- ZrTi2V6 in C2/m, on the lattice of ZrTi2Nb6: AM05 density of states N(E) averaged over approximately E$_F$ ± 0.2 eV 1.667 states/eV per atom
- Sc6SnTe4S in C2/m: r2SCAN meta-GGA calculated bandgap energy 0.00 eV
- ordered Mg$_{0.2}$Zn$_{0.8}$S$_{0.2}$Te$_{0.8}$ in I$\bar{4}$m2, No. 119: r2SCAN meta-GGA electron effective mass m* 0.15 m0
- CdMg$_3$O$_6$Pb in R3m, No. 160: r²SCAN+D3(BJ) density of states N(E) averaged over approximately E$_F$ ± 0.4 eV 0.379 states/eV per atom
- CN$_2$Sc$_6$ in C2/m, No. 12: MACE-MPA-0 (machine-learned potential) lowest Γ-point phonon frequency excluding acoustic modes (imaginary reported as negative) 156.1 1/cm
- C$_4$H$_4$Cl$_2$HgN$_2$O in P2$_1$/c, No. 14, 6 GPa: r²SCAN+rVV10 orientationally averaged effective hole mass (harmonic average) 4.555 m0
- ordered Cd$_{0.4}$Hg$_{0.6}$Te in I$\bar{4}$m2, No. 119: r2SCAN meta-GGA mass density 6.861 g/cc, average nearest-neighbor distance 2.842 angstrom, length of lattice vector a 4.653 angstrom, lattice constant c 32.75 angstrom, average Hg-site bond length (4 nearest neighbors) 2.848 angstrom
- ordered GeS$_{0.4}$Se$_{1.6}$ in C2/m, No. 12: DFT-LDA density of states N(E) averaged over approximately E$_F$ ± 0.4 eV 0.321 states/eV per atom
- CIn$_2$W$_2$ in P6$_3$/mmc, No. 194: PET-OMat-S (machine-learned potential) elastic stiffness c11 210.6 GPa, elastic stiffness c12 90.84 GPa, elastic stiffness c13 82.45 GPa, elastic stiffness c33 300.6 GPa, elastic stiffness c44 -76.20 GPa
- O$_7$Ru$_2$Y$_2$ pyrochlore, -1.5% uniaxial deformation along [001], cell otherwise fixed: HSE06 hybrid DFT (remark: doubtful: the cells may be in different spin or electronic states, so their differences needn't come from the stated change) largest single-site spin moment (m$_{max}$) 0.064 Bohr magnetons; vs measured: unstrained O7Ru2Y2 (cubic pyrochlore, Fd-3m): ordered moment 1.36 μB (for Ru, neutron powder diffraction)
- Na$_2$Sb$_2$Th in P$\bar{3}$m1, No. 164, [1$\bar{1}$00], [11$\bar{2}$0] shear strain component = +1.5%: SevenNet-0 (machine-learned potential) strain-induced change in total energy 0.287 meV/atom, shear stress component 0.192 GPa
- Co$_5$Ni$_5$Pd$_2$ in C2/m, No. 12: PET-OMat-S (machine-learned potential) E$_f$ 0.03 eV per atom
- ThSi2-type YSi2 in I41/amd: r2SCAN meta-GGA E$_f$ -0.58 eV per atom
- ordered HgS$_{0.5}$Se$_{0.25}$Te$_{0.25}$ in P3m1, No. 156: PET-MAD-S 1.6 (machine-learned potential) K$_0$ 47 GPa
- Co$_6$Ni$_5$Pt in Immm, No. 71: r2SCAN meta-GGA density of states N(E) averaged over approximately E$_F$ ± 0.4 eV 0.826 states/eV per atom, spin polarisation of the electronic states near the Fermi level -67.10 %, largest single-site spin moment (m$_{max}$) 1.976 Bohr magnetons
- Na2ZnBr4 in Cmmm, +2% biaxial strain in the (001) plane: PET-MAD-S 1.6 (machine-learned potential) strain-induced change in total energy 2.294 meV/atom, mean in-plane normal stress in the tension-positive convention 0.634 GPa
- Al$_4$Fe$_2$IrRh in P4/mmm, No. 123, using the Ti$_4$Fe$_2$IrRh cell parameters: DFT (PBEsol) magnetic moment 0.04 Bohr magnetons per atom
- α-CO in P213: vdW-DF2 V/N 20.6 A^3/atom
- Co$_5$PdPt$_2$ in R3m, No. 160: EAM (force field) K$_0$ 203 GPa
- Cu$_3$In$_2$ in R$\bar{3}$m, No. 166: PET-OMat-S (machine-learned potential) elastic stiffness c44 30.62 GPa, VRH Poisson's ratio 0.361, longitudinal wave velocity of the polycrystalline aggregate 3.582 km s⁻¹, aggregate shear-wave velocity V$_S$ 1.669 km s⁻¹, Debye temperature (elastic) 216.1 K
- AlC$_2$CdZr$_4$ in P$\bar{6}$m2, No. 187: PET-MAD-S 1.6 (machine-learned potential) E$_f$ -0.71 eV per atom
- Cr$_2$S$_3$ in R$\bar{3}$c, No. 167: r2SCAN meta-GGA largest single-site spin moment (m$_{max}$) 2.706 Bohr magnetons; vs measured: Cr2S3 (β, R-3): ordered moment 1.72 μB (for Cr, 4.2 K, Cr I site)
- CuRu$_2$Ti$_3$ in P4/mmm, No. 123, uniaxially strained by +2.4% along [001]: vdW-DF density of states N(E) averaged over approximately E$_F$ ± 0.2 eV 0.715 states/eV per atom
- PtS$_4$W in R$\bar{3}$m, No. 166, using the PtWSe$_4$ cell parameters: r²SCAN+rVV10 calculated bandgap energy 0.00 eV
- AgAuK$_2$Te$_2$ in C2/m, No. 12: EV93 mean clamped-ion dielectric constant 4.824, polarization-averaged long-wavelength refractive index 2.196
- AuSeTl in P4/nmm, No. 129: rev-vdW-DF2 V/N 24.6 A^3/atom
- Ba$_2$F$_6$Fe in I4/mmm, No. 139, nonmagnetic calculation: HSE06 hybrid DFT calculated bandgap energy 4.04 eV
- C$_2$SiZr in P$\bar{4}$m2, No. 115: HSE06 hybrid DFT V/N 13.2 A^3/atom
- RhRuTi$_6$ in I4/mmm, No. 139: HSE06 hybrid DFT calculated bandgap energy 0.00 eV
- AuV$_2$ in C2/m, No. 12: r2SCAN meta-GGA density of states N(E) averaged over approximately E$_F$ ± 0.2 eV 0.941 states/eV per atom
- BaGa$_2$YZn$_2$ in P$\bar{3}$m1, No. 164: r2SCAN meta-GGA V/N 23.8 A^3/atom
- Cd$_5$MnPt$_6$ in Immm, No. 71: r2SCAN meta-GGA mass density 14.83 g/cc, average nearest-neighbor distance 2.790 angstrom, length of lattice vector a 4.193 angstrom, lattice parameter b 7.616 angstrom, lattice constant c 12.54 angstrom, average Cd-site bond length (12 nearest neighbors) 2.880 angstrom